{"formula": "WMo₃S₆Se₂", "sg": "Imm2, #44", "case": "neutral S vacancy (site 2 of 3), 24 atoms per supercell", "xc": "HISS", "calculated largest gap near EF [eV]": 0.902, "calculated electronic gap between occupied and empty levels [eV]": 0.902}
{"formula": "MgCrGaS4", "sg": "Imma", "case": "neutral Ga-on-Cr antisite, 28-atom cell", "xc": "LDA", "calculated largest gap near EF [eV]": 0.478, "calculated electronic gap between occupied and empty levels [eV]": 0.478}
{"formula": "arsenic triselenide (As₂Se₃)", "sg": "C2/m, #12", "xc": "DD-RSH-CAM", "calculated largest gap near EF [eV]": 0.905, "calculated electronic gap between occupied and empty levels [eV]": 0.905, "measured": "As2Se3 (P21/c): band gap 1.99 eV (an indirect gap, at 10 K, by electroabsorption, on a single crystal)"}
{"formula": "Mo₂SSeTe₂", "sg": "P1, #1", "case": "Sb replacing Se, site fraction 1/6", "xc": "r2SCAN+rVV10", "calculated largest gap near EF [eV]": 0.623, "calculated electronic gap between occupied and empty levels [eV]": 0.000}
{"formula": "Cd6Zn2Se5Te3", "sg": "P3m1", "case": "P substituting for Se (site 2 of 5), 1 in 15", "xc": "HSE06", "remark": "doubtful", "calculated largest gap near EF [eV]": 1.086}
{"formula": "Cd₇HgS₄Se₄", "sg": "P1, #1", "case": "neutral Se vacancy (site 2 of 4), 32 atoms per supercell", "xc": "HSE06", "calculated largest gap near EF [eV]": 1.752, "calculated electronic gap between occupied and empty levels [eV]": 1.752}
{"formula": "ilmenite-type LiNbO3", "sg": "R-3", "case": "B substituting for Li, 25% B", "xc": "HSE06", "remark": "doubtful: the cells may differ in a second way, such as a distortion that only some of them made, so their differences needn't come from the stated change", "calculated largest gap near EF [eV]": 2.656, "calculated electronic gap between occupied and empty levels [eV]": 1.983, "measured": "LiNbO3 (R3c): optical gap 3.9 eV (single crystal, 298 K, approximate, absorption edge near 320 nm, undoped, unreduced)"}
{"formula": "ScBiSb2Se6", "case": "sheet", "xc": "HSEsol", "calculated largest gap near EF [eV]": 1.298, "calculated electronic gap between occupied and empty levels [eV]": 1.298}
{"formula": "SrYAgSe₃", "sg": "C2/m, #12", "case": "neutral Ag vacancy, 36 atoms per supercell", "xc": "HSE06", "calculated largest gap near EF [eV]": 1.652, "calculated electronic gap between occupied and empty levels [eV]": 0.000}
{"formula": "Cd₆S₅Se", "sg": "P4̄m2, #115", "xc": "HSE06", "calculated largest gap near EF [eV]": 1.942, "calculated electronic gap between occupied and empty levels [eV]": 1.942}
{"formula": "hexagonal gadolinium indate", "xc": "r²SCAN", "calculated largest gap near EF [eV]": 2.341, "calculated electronic gap between occupied and empty levels [eV]": 2.341}
{"formula": "SrGa₄O₇", "sg": "C2/c, #15", "case": "S replacing O (site 1 of 4), site fraction 1/14", "xc": "HSE06", "calculated largest gap near EF [eV]": 3.083, "calculated electronic gap between occupied and empty levels [eV]": 3.083}